Calculated properties

When GdCo$_{3}$B$_{2}$ in P6/mmm, hexagonal is calculated with GGA-PBEsol, the near-Fermi-level density of states (DOS, window half-width ≈ 0.2 eV) is 0.562 states/eV per atom, the spin polarisation in the vicinity of the Fermi level is -1.55 % and the largest atomic spin magnetic moment is 6.785 Bohr magnetons.
We ran PET-OMat-S (machine-learned potential) on AuCu3-type YSn$_{3}$ and found that its modulus of rigidity (Hill average) is 15.61 GPa, its Young's modulus (Voigt–Reuss–Hill average) is 42.84 GPa, its C$_{11}$ is 69.49 GPa, its C$_{12}$ is 48.94 GPa, its C$_{44}$ is 20.66 GPa and its Voigt-Reuss-Hill Poisson ratio ν$_{VRH}$ is 0.372.
We ran PBE+D3(BJ) on TiSn$_{2}$S$_{2}$Se$_{4}$ in P3m1, trigonal (-2% [11-20] uniaxial strain) and found that its lattice parameter along the a axis is 3.668 Å, its unit cell dimension c is 17.83 Å, its density is 5.384 g/cm3, its ⟨d$_{NN}$⟩ is 2.606 Å, its shortest S nearest-neighbour distance is 2.569 Å and its longest S–X distance (X = first-shell neighbor) is 2.595 Å.
We ran HSE on spinel cadmium aluminum selenide and found that its theoretical minimum direct energy gap is 2.275 eV. As measured, CdAl2Se4 (I-4) has a band gap of 3.08 eV (13 K, optical energy gap).
When Ba2SbNbO6 in P4/mmm is calculated with GGA-PBE (remark: doubtful: it includes the strain energy of another functional's geometry), the ΔE$_{f}$ is -2.4 eV/atom.
When Ni$_{2}$Cu$_{3}$Al$_{3}$ in C2/m, monoclinic (-1.5% equibiaxial strain in (010)) is calculated with r2SCAN+rVV10, the near-Fermi-level density of states (DOS, window half-width ≈ 0.2 eV) is 0.324 states/eV per atom.
When C15 CaAl$_{2}$ in Fd-3m, cubic is calculated with GGA-PBEsol, the ΔE$_{f}$ is -0.3 eV/atom. When it is measured, the formation enthalpy is -100 kJ/mol.
We ran WC on Nb$_{8}$CN$_{7}$ in P-3m1, trigonal (applied [1-100]–[0001] shear of +3%) and found that its near-Fermi-level density of states (DOS, window half-width ≈ 0.4 eV) is 0.277 states/eV per atom.
When W$_{3}$MoSe$_{8}$ in P-6m2, hexagonal (pressure: 8 GPa) is calculated with PBE+D3(BJ), the atomic volume is 18 Å3/atom.
We ran GGA-PBEsol on ThSbSe in P4/nmm, tetragonal and found that its ΔE$_{f}$ is -1.3 eV/atom.
When RuCoIr$_{2}$Si$_{8}$ in P4mm, tetragonal is calculated with MACE-MPA-0 (machine-learned potential) (remark: without LO-TO splitting), the highest Γ-point phonon frequency is 361 cm⁻¹.
When tantala (Ta$_{2}$O$_{5}$) in Pmmn, orthorhombic is calculated with GGA-PBEsol, the atomic volume is 14 Å3/atom. In the lab, Ta2O5 (Pmmm) shows a volume of 12.73 Å³/atom (diffraction).
When Zn$_{4}$SSe$_{3}$ in Cm, monoclinic is calculated with GGA-PBEsol, the atomic volume is 22 Å3/atom.
We ran GGA-PBE on CsGaS$_{2}$-mC16 (+1% axial strain along [010] at fixed cross-section) and found that its ⟨d$_{NN}$⟩ is 2.683 Å, its shortest S nearest-neighbour distance is 2.325 Å and its longest S–X distance (X = first-shell neighbor) is 2.326 Å.
We ran r²SCAN on Ta$_{5}$NbC$_{6}$ in C2/m, monoclinic (+1.6% [100] uniaxial strain) and found that its near-Fermi-level density of states (DOS, window half-width ≈ 0.4 eV) is 0.308 states/eV per atom, its energy difference ΔE with respect to the unstrained lattice is 4.353 meV per atom and its stress along the uniaxial loading direction (positive for tension) is 7.676 GPa.
We ran SevenNet-l3i5 (machine-learned potential) on Sc$_{2}$CO in R3m, rhombohedral and found that its min. optical phonon freq. at Γ (imag. as negative) is 120.3 cm⁻¹.
When SnSi$_{5}$C$_{6}$ in P31m, trigonal is calculated with GGA-PBE, the C$_{13}$ is 53.21 GPa, the C$_{33}$ is 482.0 GPa, the C$_{44}$ is 132.9 GPa, the Voigt-Reuss-Hill Poisson ratio ν$_{VRH}$ is 0.177, the Vickers hardness (empirical model) is 24.33 GPa and the v$_{L}$ (polycrystal) is 10.07 km s⁻¹.
We ran r²SCAN on PbGe4Se3Te2 in R3m (+2.4% biaxial strain in the (0001) plane) and found that its conduction-band effective mass is 0.25 m₀.
When InGa$_{2}$Al$_{2}$P$_{5}$ in R3m, rhombohedral is calculated with r²SCAN, the ΔE$_{f}$ is -0.6 eV/atom.
We ran DFT-LDA on VNb$_{2}$TaC$_{4}$ in R3m, rhombohedral and found that its theoretical energy band gap is 0.0 eV.
When La$_{2}$NiMnS$_{6}$ in Fm-3m, cubic is calculated with GGA-PBEsol, the net spin moment is 0.3 μ_B/atom.
We ran GGA-PBE on TiHfCN in R3m (+2.4% uniaxial strain along [1-100]) and found that its near-Fermi-level density of states (DOS, window half-width ≈ 0.2 eV) is 0.313 states/eV per atom, its mean Fermi velocity ⟨v$_{F}$⟩ is 6.270 10⁵ m/s, its energy difference ΔE with respect to the unstrained lattice is 8.459 meV per atom and its stress along the uniaxial loading direction (positive for tension) is 9.940 GPa.
We ran PET-OMat-S (machine-learned potential) on Hg$_{2}$ZnS$_{2}$Se in P3m1, trigonal (-2% [1-100] uniaxial strain) and found that its energy difference ΔE with respect to the unstrained lattice is 1.558 meV per atom and its stress along the uniaxial loading direction (positive for tension) is -0.947 GPa.
We ran PW91 on Hf$_{3}$Co$_{4}$Ni$_{2}$Si$_{6}$ in Fmmm, orthorhombic (remark: doubtful: it includes the strain energy of another functional's geometry) and found that its total energy with respect to the F222-ordered phase is -9.100 meV per atom.
We ran GGA-PBE on Si$_{3}$Ge$_{5}$ in Cm, monoclinic and found that its density is 4.156 g/cm3, its ⟨d$_{NN}$⟩ is 2.414 Å, its lattice parameter along the a axis is 14.79 Å, its lattice parameter b is 3.970 Å, its unit cell dimension c is 6.873 Å and its interaxial angle β in the conventional cell is 117.7 °.
When ScGaO$_{3}$ in P6$_{3}$/mmc, hexagonal is calculated with MACE-MPA-0+D3(BJ) (machine-learned potential), the atomic volume is 11 Å3/atom.
We ran HSE06@PBE on Si2GeO6 in C222 and found that its theoretical minimum direct energy gap is 6.768 eV.
When Mn$_{2}$SeTe in P-6m2, hexagonal (+1.6% equibiaxial strain in (0001)) is calculated with GGA-PBE, the largest atomic spin magnetic moment is 3.918 Bohr magnetons, the energy difference ΔE with respect to the unstrained lattice is 2.268 meV per atom and the average in-plane stress (σ$_{xx}$ + σ$_{yy}$)/2 (tensile > 0) is 1.348 GPa.
We ran WC on LaH$_{2}$F in P6/mmm, hexagonal (+2% [11-20] uniaxial strain) and found that its theoretical energy band gap is 2.3 eV.
We ran rev-vdW-DF2 on Ge$_{2}$GaSbTe$_{5}$ in R3m, rhombohedral and found that its ΔE$_{f}$ is -0.1 eV/atom.
We ran PET-OMAD-S (machine-learned potential) on Pb$_{2}$MgH$_{6}$ in I4/mmm, tetragonal and found that its ΔE$_{f}$ is 0.3 eV/atom.
When Sn$_{3}$Pb$_{3}$Si$_{2}$ in P3m1, trigonal (-1% [1-100] uniaxial strain) is calculated with GGA-PBE, the atomic volume is 35 Å3/atom.